crystal & symmetry & functional & spin moment of Ru [μB] & measured \\
\hline
Ba₄Ru₃O₁₀ & Cmce & RPBE & 0.89 & ordered moment 1 μB (for Ru, neutron powder diffraction) \\
modified-fluorite ruthenium dioxide & - & DFT (r2SCAN) & 0.59 & - \\
B2 RuGa & Pm-3m & rVV10 & 0.00 & - \\
K2NiF4-type distrontium ruthenate & - & B3LYP & 1.01 & - \\